{"compound": "ZnMg₃O₄", "space_group": "Pmn2₁, orthorhombic", "method": "HSE06", "calculated E_g^dir [eV]": 4.51, "density [g/cm^3]": 3.55, "decomposition energy (negative if stable) [meV/atom]": 65}
{"compound": "YEuSi₄N₇", "space_group": "P6₃mc, hexagonal", "method": "r²SCAN", "calculated E_g^dir [eV]": 0.97}
{"compound": "CdCN₂", "space_group": "R-3m, rhombohedral", "method": "HSE06", "calculated E_g^dir [eV]": 3.68, "density [g/cm^3]": 4.75, "decomposition energy (negative if stable) [meV/atom]": 99}
{"compound": "FeZnF₄", "space_group": "P2/c, monoclinic", "method": "r2SCAN+U", "calculated E_g^dir [eV]": 2.33}
{"compound": "V₃Si₂O₈", "space_group": "P2₁/c, monoclinic", "method": "r2SCAN+U+rVV10", "calculated E_g^dir [eV]": 0.48}
{"compound": "TaInSr₂O₆", "space_group": "I4/m, tetragonal", "method": "r²SCAN", "calculated E_g^dir [eV]": 4.85, "observed": "TaInSr2O6 (P21/c): band gap 3.84 eV (powder, diffuse reflectance)"}
{"compound": "Ti₃Sr₂O₈", "space_group": "Cmmm, orthorhombic", "method": "r²SCAN", "calculated E_g^dir [eV]": 2.22}
{"compound": "Mg₂Sr₃O₅", "space_group": "Immm, orthorhombic", "method": "HSE06", "calculated E_g^dir [eV]": 2.87, "calculated band gap in the presence of spin-orbit coupling [eV]": 2.70}
{"compound": "HgCu₂SiTeS₃", "space_group": "Cm, monoclinic", "method": "HSE06", "calculated E_g^dir [eV]": 1.28, "calculated band gap in the presence of spin-orbit coupling [eV]": 1.24}
{"compound": "Ba2MnTe3", "space_group": "Pnma", "method": "HSE06", "calculated E_g^dir [eV]": 2.06}
{"compound": "ScDyCaSe₄", "space_group": "Pnma, orthorhombic", "method": "HSE06", "remark": "4f levels left out", "calculated E_g^dir [eV]": 1.79}
{"compound": "CdNa₄O₃", "space_group": "Cc, monoclinic", "method": "HSE06", "calculated E_g^dir [eV]": 2.36}
{"compound": "La₃Si₆N₁₁", "space_group": "P4bm, tetragonal", "method": "HSE06", "calculated E_g^dir [eV]": 4.28}
{"compound": "Ag2MgMnO4", "space_group": "P2/m", "method": "HSE06", "calculated E_g^dir [eV]": 2.31}
{"compound": "In₄Sc₂O₉", "space_group": "P-3c1, trigonal", "method": "HSE06", "calculated E_g^dir [eV]": 4.11, "density [g/cm^3]": 6.22, "decomposition energy (negative if stable) [meV/atom]": 36}
{"compound": "ScGdS₃", "space_group": "Pnma, orthorhombic", "method": "HSE06", "calculated E_g^dir [eV]": 2.90, "calculated band gap in the presence of spin-orbit coupling [eV]": 2.77, "observed": "band gap 2.1 eV (optical band gap)"}